Calculated properties

Crystal & Symmetry & Case & expt. & Method & Result \\
\hline
ScGeNO2 & Imma & on the lattice of ScTiNO2 & - & LDA & CBM effective mass 1.03 m_0 \\
Xe & Fmmm & - & - & rev-vdW-DF2 & V/N 66 Å³ per atom \\
vanadium monotelluride & Cmcm & +2.4% uniaxial strain along [100] & - & WC & net spin moment 0.0 Bohr magnetons per atom \\
CoFeNi$_{5}$Pt & Pmm2 & - & - & HSEsol & net spin moment 1.2 Bohr magnetons per atom \\
CoAgCu2 & Pmm2 & - & - & r²SCAN & unit-cell parameter a 2.644 angstrom; b lattice parameter 8.697 angstrom; unit-cell edge length c 4.494 angstrom; ρ 9.447 g cm⁻³; ⟨d$_{NN}$⟩ 2.546 angstrom \\
Hf$_{4}$NbS$_{8}$Te$_{2}$ & P3m1 & +2% uniaxial strain along [11-20] & - & r²SCAN+rVV10 & average transverse strain -0.386 % \\
SnNb2O6 & C2/c & +4.5% biaxial strain in the (001) plane, other dimensions held & unstrained SnNb2O6 (C2/c): band gap 2.4 eV & PBE0 & theoretical energy gap 3.6 eV \\
ordered Sn$_{1.5}$Ge$_{1.5}$Cl$_{8}$ & P1 & +4.5% uniaxial strain along [100] & - & HSE06 & theoretical energy gap 2.4 eV \\
C$_{6}$H$_{16}$O$_{4}$P$_{2}$ & P-1 & - & - & HSE06+D3 & theoretical energy gap 4.9 eV \\
MoV$_{11}$ & Immm & -0.75% uniaxial strain along [010] & - & r²SCAN+SOC & density of states within about 0.4 eV of the Fermi energy 1.474 states/eV per atom \\
2H-tungsten(IV) selenide & P6$_{3}$/mmc & +1.12% shear strain between [1-100] and [11-20] & unstrained WSe2 (P63/mmc): refractive index 4.5 (at 589 nm, only one index listed) & HSE06 & strong optical absorption onset E$_{onset}$ at 10 μm⁻¹ 2.199 eV; reflectivity R(λ = 589 nm) 38.08 %; index of refraction at 589 nm 4.208; imaginary part of the refractive index at 589 nm 0.246; index of refraction at 193 nm 2.451; imaginary part of the refractive index at 193 nm 2.720 \\
CsH & Fm-3m & on the lattice of RbH & unstrained CsH (6-coordinated): bulk modulus 8 GPa & PET-OMat-S (machine-learned potential) & bulk modulus B 18 GPa \\
NiPt$_{7}$ & Fm-3m & -3% uniaxial strain along [111] & - & WC & net spin moment 0.2 Bohr magnetons per atom \\
GeNi$_{2}$SiTa$_{2}$ & Pmc2$_{1}$ & - & - & PBEsol & density of states within about 0.4 eV of the Fermi energy 0.556 states/eV per atom \\
Ge$_{2}$NiV$_{2}$ & C2/m & on the lattice of NiTi2Ge2 & - & PBEsol & theoretical energy gap 0.0 eV \\
NbS$_{4}$Se$_{4}$W$_{3}$ & P-6m2 & - & - & PBEsol+DMFT & largest screened d-shell local moment in the paramagnetic phase 0.221 Bohr magnetons; largest instantaneous d-shell moment m$_{inst}$ 1.709 Bohr magnetons; quasiparticle mass enhancement 1/Z 1.114 \\